Calculated properties

formula, space group, case, expt., method, remark, result
Nb3TiC2Sn2, P3m1, -, -, PET-OMAD-S (machine-learned potential), -, "elastic modulus C44 95.85 GPa; Voigt-Reuss-Hill Poisson ratio ν_VRH 0.278; v_L (polycrystal) 5.630 km s⁻¹; speed of sound (shear waves, polycrystal) 3.122 km s⁻¹; θ_D from elastic constants 417.3 K"
Sn3Se4Te2, P-3m1, under uniaxial strain of +1.6% in the [11-20] direction, -, rVV10, doubtful: it relaxed to a cell whose proportions differ from the given one's by over 8%, cell volume per atom 28.7 Å3/atom
K2RbNbO4, I-4, -, -, HISS+SOC, -, calculated E_g 5.74 eV
ZnSbS3, C2/m, -, -, rVV10, -, bulk modulus B_0 28 GPa
Hf4AuGeC2, P-6m2, -, -, DFT (PBEsol), -, lowest zone-center optical phonon frequency (negative if imaginary) 45.95 1/cm; phonon-limited basal-plane resistivity at 300 K 23.11 μΩ cm; c-axis resistivity due to electron-phonon scattering at 300 K 99.76 μΩ cm; EPC constant λ 0.374; electron mean free path at 300 K 6.440 nm
Rb2LuGaBr6, R-3, -, -, HSE06 hybrid DFT, -, ΔH_f -1.77 eV atom⁻¹
KGeP, P3m1, -, -, SCAN, -, cell volume per atom 25.1 Å3/atom
PbTiF6, Fm-3m, under uniaxial strain of +3% in the [001] direction, -, DFT-LDA, -, average high-frequency dielectric constant 2.483; directionally averaged long-wavelength refractive index 1.576
3R-gallium(II) selenide, -, -, "GaSe (P-6m2): thermal conductivity = 2 W/(m K) (single crystal, along c, 300 K, read from curves of Guseinov & Rasulov 1966); GaSe (phase not stated): thermal conductivity = 9 W/(m K) (in the basal plane)", rev-vdW-DF2, -, "lowest zone-center optical phonon frequency (negative if imaginary) 54.16 1/cm; directionally averaged lattice thermal conductivity κ_L at 300 K 14.25 W/mK; κ_lat ⊥ c at 300 K 20.50 W/mK; lattice thermal conductivity κ_L along c at 300 K 1.745 W/mK; κ_l,avg (300 K, no isotope scattering) 14.86 W/mK"
CaPbHfZrO6, Cm, -, -, DFT (PBEsol), -, average high-frequency dielectric constant 5.542; directionally averaged long-wavelength refractive index 2.354
CsRbK2Au2Sb2, Pm, -, -, r2SCAN meta-GGA, -, lowest zone-center optical phonon frequency (negative if imaginary) 32.49 1/cm; average high-frequency dielectric constant 6.572; directionally averaged long-wavelength refractive index 2.564
RbLuTe2, R-3m, constrained to the CsLuTe2 lattice, -, r2SCAN meta-GGA, without LO-TO splitting, highest Γ-point phonon frequency 141 1/cm
Sn2Cd3S2Te3, R-3m, -, -, r2SCAN meta-GGA, doubtful: the cell's symmetry or starting geometry may have kept it from a lower structure; without LO-TO splitting, highest Γ-point phonon frequency 205 1/cm
ZnHgTeSe, Cm, -, -, PET-MAD-S 1.6 (machine-learned potential), -, lowest zone-center optical phonon frequency (negative if imaginary) 20.81 1/cm
In3Al4As7, R3m, -, -, r2SCAN meta-GGA, -, "lowest zone-center optical phonon frequency (negative if imaginary) 31.37 1/cm; directionally averaged lattice thermal conductivity κ_L at 300 K 21.17 W/mK; κ_lat ⊥ c at 300 K 25.51 W/mK; lattice thermal conductivity κ_L along c at 300 K 12.48 W/mK; κ_l,avg (300 K, no isotope scattering) 21.20 W/mK"
HfVB4, Pmma, 2 + 2 superlattice, -, v2-sregTM, -, N(E) within ~0.4 eV of E_F 0.372 states/eV per atom